Simulation summary

crystal; space group; expt.; theory; average volume per atom [Å³ per atom]
orthorhombic CuScO3; Pnma; -; r2SCAN+U+rVV10; 9.7
rhombohedral Li3Lu6Ag3Mg20S32; R32; -; r²SCAN; 18.5
trigonal Lu2O2(O2); P-3m1; -; r²SCAN; 12.8
rhombohedral SiBCP; R3m; -; r2SCAN+rVV10; 11.2
rhombohedral TlCuO; R-3c; -; r2SCAN+U; 19.7
orthorhombic Cs2GeICl3; Pnma; -; r2SCAN+rVV10; 37.2
triclinic Bi2Hg4TaF12; P1; -; r2SCAN+rVV10; 18.0
RbCo5S8; C2/m; -; r²SCAN; 16.4
triclinic Ca2Zr7O16; P1; -; r²SCAN; 12.3
rhombohedral BeSi4C4; R3m; -; r²SCAN; 10.4
tetragonal CuBe2BS4; I-42m; -; HSE06; 14.2
monoclinic AlSb; Cm; AlSb (F-43m): volume = 28.86 Å³/atom (diffraction); r2SCAN+rVV10; 30.0
Ac2BeO4; P21/c; -; r²SCAN; 13.7
rhombohedral NiGe(BO3)2; R-3; -; r2SCAN+U; 8.6
tetragonal Ti2Nb2In; I4/mmm; -; r²SCAN; 18.3
KNaLiBaInTe3; P3m1; -; r²SCAN; 37.7